C4H8Br4O2Sn (Pbcn): theory against experiment

### Volume
| source | value | notes |
|---|---|---|
| r2SCAN+rVV10 | 14.19 Å³/atom | calculated |
| lab | 14.56 Å³/atom | 298 K, diffraction |